Computed values

Formula & Symmetry & Case & Functional & Remark & Result & experimental value \\
\hline
CS₁₄ & R3̄m & at p = 8 GPa & evGW0@r2SCAN & - & calculated minimum direct energy gap 3.598 eV & - \\
PbI₂ & - & freestanding sheet, in-plane strain: -1%, biaxial & WC & - & EA 3.79 eV & - \\
Ba₃La₆CoCu₂ & P3̄1c & - & MACE-MPA-0 (machine-learned potential) & - & largest normal-mode wavenumber at the simulation cell's Brillouin-zone center 129.5 cm-1; relative energy vs. the P3̄1m ordering with 67% heteroatomic pairs -6.231 meV per atom & - \\
K5H4Br & R-3m & - & vdW-DF & - & volume 27.0 Å3/atom & - \\
KAgO₂ & Pmmm & -1% (001) biaxial strain & AM05 & - & orientationally averaged effective hole mass (harmonic average) 1.682 m_0; ΔE vs. the undeformed cell 1.224 meV per atom; avg. in-plane stress (+ = tension) -1.233 GPa & - \\
Hf₂Mn₃Fe & R3̄m & +1.5% (101̄0) biaxial strain & DFT (PBEsol) & - & unit-cell edge length c 12.31 Å; ρ 11.56 g cm⁻³; average distance from each atom to its closest neighbor 2.541 Å; shortest Hf nearest-neighbour distance 2.789 Å; d_max from Hf to its first coordination shell 3.036 Å; strain component in the direction normal to (101̄0) -1.589 % & - \\
Ca₂ZrPt₇P₃ & I4̄m2 & - & SevenNet-l3i5 (machine-learned potential) & - & E_f -1.04 eV/atom & - \\
1T-PdSe₂ & - & - & rVV10 & - & average DOS within approximately ±0.2 eV of the Fermi level 0.435 states/eV per atom; average Fermi velocity 5.207 10⁵ m/s & - \\
MnPt₉Au₂ & P4/mmm & - & vdW-DF-cx & doubtful: it includes the strain energy of another functional's geometry & E_f -0.06 eV/atom & - \\
Ti₃Co₂Au₃ & P6̄2m & at p = 2 GPa & EAM (force field) & - & volume 16.0 Å3/atom & - \\
ordered Rb₂.₅Li₀.₅Sb₀.₅As₀.₅ & R3m & - & PET-OMat-S (machine-learned potential) & without LO-TO splitting & top zone-centre optical mode 442 cm-1 & - \\
SrAuBi & P6̄m2 & - & hybrid DFT (HSE06) & - & E_f -0.77 eV/atom & - \\
Cu₆SnO₈ & Fm3̄m & at p = 6 GPa & DFT (r2SCAN) & - & power reflection coefficient at 589 nm 17.17 %; RI at 589 nm 2.296; imaginary part of the refractive index at 589 nm 0.473; RI at 193 nm 1.739; imaginary part of the refractive index at 193 nm 1.062 & - \\
CuAuAgSn₂ & P3m1 & - & DFT (PBEsol) & - & calculated bandgap energy 0.00 eV & - \\
ordered MgHf₀.₅Zr₀.₅RhGa & P4̄m2 & ordered, space group P4̄m2, 67% unlike pairs & PET-MAD-S 1.6 (machine-learned potential) & - & volume 16.9 Å3/atom & - \\
TaW₅Mo₄ & P4/mmm & -1.5% (001) biaxial strain & PBEsol+DMFT & - & maximum dynamically screened moment of a d shell in the paramagnetic state 0.099 μB; maximum short-time (τ = 0) d-shell moment 1.714 μB; quasiparticle mass enhancement 1.029 & - \\
AuCu3-type UAl₃ & - & +1.5% uniaxial deformation along [001] & DFT (PBEsol) & not the ground state & volume 18.9 Å3/atom & unstrained UAl3 (Pm-3m): volume 19.23 Å³/atom (diffraction) \\
La4SnSe3 & I4/mmm & - & PET-OMat-S (machine-learned potential) & - & bulk modulus B0 60 GPa & - \\
ordered Hf₂TiSi₀.₅Ge₁.₅ & Amm2 & -2.4% uniaxial deformation along [100] & MACE-MPA-0 (machine-learned potential) & - & volume 17.5 Å3/atom & - \\
UAuCu₄ & F4̄3m & +0.8% uniaxial deformation along [001] & hybrid DFT (HSE06) & not the ground state & net magnetization 0.35 Bohr magnetons per atom & - \\
Zr2PdMn3Al2 & P3m1 & +0.8% biaxial strain in the (10-10) plane & hybrid DFT (HSE06) & - & calculated bandgap energy 0.00 eV & - \\
Ga₇N₃As₄ & R3m & - & DFT (PBEsol) & - & volume 17.5 Å3/atom & - \\
SrIn & P6₃/mmc & - & MS1 & - & calculated bandgap energy 0.00 eV & - \\
ordered PbCd₀.₅Zn₀.₅Se₂ & Pmmm & - & revTPSS & - & average DOS within approximately ±0.2 eV of the Fermi level 0.185 states/eV per atom & - \\
Ba₂SnTe₃ & C2/c & -1.5% (001) biaxial strain & DFT (r2SCAN) & doubtful: two programs disagree under PBEsol & orientationally averaged effective hole mass (harmonic average) 0.946 m_0 & - \\
Ta₃Al & P4/mmm & - & DFT (PBEsol) & - & average DOS within approximately ±0.2 eV of the Fermi level 0.621 states/eV per atom; shear modulus (VRH average) 77.53 GPa; E_Hill 204.4 GPa; elastic tensor component C11 255.9 GPa; elastic tensor component C12 175.8 GPa; elastic tensor component C13 130.2 GPa & - \\
CuAu-ordered CuInS₂ & P4̄m2 & +0.8% (001) biaxial strain & DFT (PBEsol) & - & ΔE vs. the undeformed cell 0.506 meV per atom; avg. in-plane stress (+ = tension) 0.593 GPa & - \\
ordered Cd₀.₅Zn₀.₅S & P3m1 & +1% (0001) biaxial strain & PET-OMAD-S+D3(BJ) (machine-learned potential) & - & volume 21.5 Å3/atom & - \\
TiPtGe & P-43m & - & DFT (PBEsol) & - & E_f -0.58 eV/atom & - \\
Sc₄RuCo & I422 & at p = 2 GPa & hybrid DFT (HSE06) & - & average DOS within approximately ±0.2 eV of the Fermi level 0.656 states/eV per atom & - \\
ZrAuGa & P6̄m2 & - & PET-MAD-S 1.6 (machine-learned potential) & - & bulk modulus B0 135 GPa & - \\
ordered AuAl₀.₅Ga₀.₅Se₂ & I4̄ & - & r2SCAN0 & - & strong optical absorption onset E_onset at 10 μm⁻¹ 2.855 eV; power reflection coefficient at 589 nm 26.16 %; RI at 589 nm 3.045; imaginary part of the refractive index at 589 nm 0.363; RI at 193 nm 2.300; imaginary part of the refractive index at 193 nm 1.551 & - \\